DFT results

| compound | symmetry | case | theory | remark | result | expt. |
|---|---|---|---|---|---|---|
| La2AsO2 | I4/mmm | - | DFT (r2SCAN) | - | formation energy per atom -3.0 eV atom⁻¹ | - |
| TiMg2SiO6 | R3 | uniaxial strain ∥ [0001]: +2% | PBE0 | - | calculated smallest valence-to-conduction band gap at the same k-point 5.936 eV | - |
| Al2GaInN4 | P-42m | uniaxial strain ∥ [100]: +1% | DFT (PBE) | - | strain energy per atom 0.560 meV atom⁻¹; uniaxial stress (+ tensile, − compressive) 1.549 GPa | - |
| RuFe | P4/mmm | uniaxial strain ∥ [100]: +1% | PW91+SOC | doubtful | calculated energy gap 0.0 eV | - |
| CuRh | Pmma | uniaxial strain ∥ [010]: -2.4% | MACE-MPA-0 (machine-learned potential) | - | strain energy per atom 4.251 meV atom⁻¹; uniaxial stress (+ tensile, − compressive) -4.490 GPa | - |
| GeHfO4 | P-6m2 | - | DFT (PBEsol) | - | V/N 25 Å3/atom | GeHfO4 (I41/a): volume 10.34 Å³/atom (diffraction) |
| NbMnP2 | P-3m1 | under an applied pressure of 3 GPa | DFT (PBE) | - | a-axis lattice constant 3.290 angstrom; lattice parameter c 6.058 angstrom; D_calc 6.135 g cm⁻³; avg. NN distance rNN 2.383 angstrom; smallest first-neighbour distance of manganese 2.332 angstrom; largest Mn–ligand distance in the first coordination shell 2.332 angstrom | - |
| RuRh | C2 | at 8 GPa | AM05 | - | calculated energy gap 0.0 eV | - |
| NbZrHf2O8 | Pmm2 | - | DFT-LDA | doubtful | electronic density of states near the Fermi level (within about 0.4 eV) 0.248 states/eV per atom | - |
| 3C-carborundum | - | - | MEAM (force field) | - | energy difference ΔE with respect to the Imm2 phase -532.1 meV atom⁻¹ | - |
| GaInAs2 | Cm | - | DFT (r2SCAN) | - | a-axis lattice constant 21.67 angstrom; b 4.168 angstrom; lattice parameter c 7.232 angstrom; D_calc 5.418 g cm⁻³; avg. NN distance rNN 2.502 angstrom | - |
| Cd2CaAs2 | P-3m1 | at the lattice parameters of CaCd2Sb2 | PBEsol0 | - | calculated smallest valence-to-conduction band gap at the same k-point 0.845 eV | - |
| Zn5CdS6 | P3m1 | - | LDA (VWN) | - | calculated smallest valence-to-conduction band gap at the same k-point 1.455 eV | - |
| Ni4FeCuO8 | F-43m | - | PBE+U | - | largest single-site spin moment (m_max) 4.180 μB | - |
| BiGaZn6 | R-3m | - | DFT (PBE) | - | D_calc 7.488 g cm⁻³; avg. NN distance rNN 2.697 angstrom; a-axis lattice constant 4.325 angstrom; lattice parameter c 27.55 angstrom; mean first-shell distance at the Zn site 2.897 angstrom | - |
| C15 Cr2Nb | Fd-3m | +2% biaxial strain in (111), no Poisson relaxation | DFT (PBE) | - | avg. NN distance rNN 2.610 angstrom; smallest first-neighbour distance of niobium 2.890 angstrom; largest Nb–ligand distance in the first coordination shell 3.058 angstrom | - |